C8H18N4O5 (C2): theory against experiment

Volume: expt.: 8.28 Å³/atom (122 K, diffraction) | calculated: r²SCAN+rVV10 7.92 Å³/atom